Computed values

Crystal  Space group  Case  Theory  Remark  Average volume per atom [A^3/atom]  measured
InAuMn$_{2}$  P4/mmm  -  DFT-PBEsol  -  16  -
Ga$_{2}$NP  P3m1  -  DFT-PBE  -  16  -
WZ indium phosphide  -  -  DFT-r2SCAN  -  26  InP (F-43m): volume 25.41 Å³/atom (diffraction)
Zn$_{6}$Hg$_{2}$S$_{7}$Se  P3m1  +1% isotropic strain within the (11-20) plane  Stillinger-Weber (force field)  -  22  -
Ga$_{3}$AsSb$_{2}$  Imm2  -  DFT-r2SCAN  -  27  -
VSr$_{2}$ScO$_{6}$  P4/mmm  external pressure of 2 GPa  DFT-PBE  -  13  -
Co3Cu3Sn2  Pmm2  +2.4% uniaxial strain along [100]  SevenNet-0 (machine-learned potential)  -  14  -
TiLa$_{2}$O$_{5}$  Pnma  -1% isotropic strain within the (010) plane  SevenNet-0 (machine-learned potential)  -  16  unstrained TiLa2O5 (Pnma): volume 15.46 Å³/atom (293 K, diffraction)
BN  P-6m2  +1% uniaxial strain along [11-20]  DFT (LDA)  -  8  unstrained BN (F-43m): volume 5.91 Å³/atom (diffraction)
Hf2MoCN2  P3m1  -1.5% biaxial strain in the (0001) plane  DFT-PBE  -  11  -
Ag3Zn3SnGe  Pm  -  DFT-PBEsol  -  17  -
antifluorite diiridium phosphide  -  -  DFT-r2SCAN  -  14  volume 14.19 Å³/atom (diffraction)
Ba2BiTaO6  R-3  -  DFT-PBEsol  -  16  -
ordered Hf$_{0.25}$Ti$_{0.75}$Si  Pm  -4.5% isotropic strain within the (001) plane  DFT-PBE  -  15  -
TiMoS4  P-6m2  -0.75% uniaxial strain along [1-100]  GFN1-xTB (tight binding)  doubtful: it relaxed to a cell whose proportions differ from the given one's by over 8%  18  -
Ti$_{3}$NbSi$_{4}$  Pmmm  -  PET-OMat-S (machine-learned potential)  -  15  -